Computed values

[GGA-PBEsol] Mn3Pd12Sb (P4/mmm): lattice constant a = 3.904 Å, lattice constant c = 15.43 Å
[rVV10] α-As2Te3, Te-site vanadium (site 1 of 3), 5.56% V-doped: lattice constant a = 13.51 Å, lattice constant b = 4.149 Å, lattice constant c = 10.60 Å, mean distance from the doped site to its 3 nearest neighbours = 2.705 Å, change in volume per atom = -3.772 %
[r²SCAN] YPd2Sn (Fm-3m): lattice constant a = 6.752 Å, density = 9.075 g/cm³, mean distance to the nearest neighbour = 2.924 Å, shortest distance between two atoms = 2.924 Å [experimental value: a = 6.719 Å (diffraction)]
[r²SCAN] In3La5O (Fmmm, No. 69), In-site Pb (9-fold site), 1 of 12 replaced: lattice constant a = 12.19 Å, lattice constant b = 12.18 Å, lattice constant c = 14.98 Å, mean distance from the doped site to its 9 nearest neighbours = 3.404 Å, change in volume per atom = 0.066 %
[HSE06] Mg4STe3 (Pmn2_1, No. 31), Mg-site Sb (site 3 of 3), 1 of 16 replaced: lattice constant a = 8.996 Å, lattice constant b = 7.663 Å, lattice constant c = 7.242 Å, mean distance from the doped site to its 4 nearest neighbours = 3.027 Å, change in volume per atom = 1.994 %
[GGA-PBEsol] AlInSb2 (R3m, No. 160), (0001) biaxial strain ε = -1% (a {111} plane of the underlying cubic structure): lattice constant a = 4.440 Å, lattice constant c = 22.08 Å
[GGA-PBEsol] D019 GaFe3, Ga-site Hg, 1 of 6 replaced: lattice constant a = 5.142 Å, lattice constant c = 4.141 Å, mean distance from the doped site to its 12 nearest neighbours = 2.632 Å, change in volume per atom = 2.695 %
[HSE06] K4IrO4 (C2/m), N substituting for O, 1 in 16: lattice constant a = 9.255 Å, lattice constant b = 6.337 Å, lattice constant c = 6.222 Å, mean distance from the doped site to its nearest neighbour = 1.690 Å, change in volume per atom = 0.222 %
[GGA-PBEsol] NiPd3Co2Fe6 (P4mm, No. 99): lattice constant a = 2.664 Å, lattice constant c = 20.46 Å
[r²SCAN] AlPt3 (P4/mbm, No. 127), Al-site Mn, 1 of 8 replaced: lattice constant a = 5.475 Å, lattice constant c = 7.895 Å, mean distance from the doped site to its 10 nearest neighbours = 2.713 Å, change in volume per atom = 0.285 %
[r²SCAN] InYBa2Se5 (P2_1, No. 4), Se-site Te (next to 1 Y), 1 of 20 replaced: lattice constant a = 4.299 Å, lattice constant b = 13.51 Å, lattice constant c = 9.765 Å, mean distance from the doped site to its nearest neighbour = 2.994 Å, change in volume per atom = 1.066 %
[r²SCAN] AcAlS3 (C2/m): lattice constant a = 12.12 Å, lattice constant b = 8.988 Å, lattice constant c = 4.521 Å
[GGA-PBEsol] FeMnBaP2 (I-4m2, No. 119), P-site As, 1 of 10 replaced: lattice constant a = 3.787 Å, lattice constant c = 12.29 Å, mean distance from the doped site to its 4 nearest neighbours = 2.315 Å, change in volume per atom = 1.095 %
[r²SCAN] YCa4Se5 (I4/mmm, No. 139): lattice constant a = 4.156 Å, lattice constant c = 29.51 Å, density = 4.197 g/cm³, mean distance to the nearest neighbour = 2.927 Å, shortest distance between two atoms = 2.900 Å
[r²SCAN] Ni3Pt2Co2 (R-3m, No. 166): lattice constant a = 2.618 Å, lattice constant c = 43.66 Å, density = 13.16 g/cm³, mean distance to the nearest neighbour = 2.500 Å, shortest distance between two atoms = 2.423 Å
[r²SCAN] Sn2Co (I4/mcm, No. 140), Co-site Ir, 1 of 8 replaced: lattice constant a = 6.333 Å, lattice constant c = 5.464 Å, mean distance from the doped site to its 10 nearest neighbours = 2.776 Å, change in volume per atom = 1.390 %
[r²SCAN] Mg5Sr (P6/mmm, No. 191), Mg-site Pb (6-fold site), 3.33% Pb-doped (remark: doubtful: differences from other cells or methods may come from unequal k-meshes, smearings or other settings): lattice constant a = 6.204 Å, lattice constant c = 5.025 Å, mean distance from the doped site to its 6 nearest neighbours = 3.105 Å
[GGA-PBEsol] Zn5Ag7Ba (Cm, No. 8), Ag-site Au (next to 6 Ag, 2 Ba and 4 Zn), 1 of 14 replaced: lattice constant a = 10.74 Å, lattice constant b = 9.364 Å, lattice constant c = 5.173 Å, mean distance from the doped site to its 12 nearest neighbours = 2.926 Å, change in volume per atom = -0.064 %
[GGA-PBEsol] L12 FeNi3, Fe-site Ca, 1 of 8 replaced: lattice constant a = 3.522 Å, mean distance from the doped site to its 12 nearest neighbours = 2.600 Å, change in volume per atom = 2.948 %
[r²SCAN] Ni3Si (Pm-3m, No. 221), Ni-site Pd, 1 of 24 replaced: lattice constant a = 3.483 Å, mean distance from the doped site to its 12 nearest neighbours = 2.518 Å, change in volume per atom = 1.637 %
[r²SCAN] Zn2Au2YSr (P-3m1, No. 164): lattice constant a = 4.539 Å, lattice constant c = 7.701 Å, density = 8.475 g/cm³, mean distance to the nearest neighbour = 2.831 Å, shortest distance between two atoms = 2.621 Å
[HSE06] Fr2Na3Br5 (C2/m): lattice constant a = 16.29 Å, lattice constant b = 4.741 Å, lattice constant c = 11.61 Å, density = 4.115 g/cm³, mean distance to the nearest neighbour = 3.087 Å, β of the conventional cell = 124.6 °
[r²SCAN] Cu6InO8 (Fm-3m), Pb substituting for In, 1 in 4: lattice constant a = 9.154 Å, mean distance from the doped site to its 8 nearest neighbours = 2.291 Å, change in volume per atom = 0.781 %
[GGA-PBEsol] MnN (I4/mmm), S substituting for N, 1 in 16: lattice constant a = 2.938 Å, lattice constant c = 4.094 Å, mean distance from the doped site to its 6 nearest neighbours = 2.250 Å, change in volume per atom = 3.782 %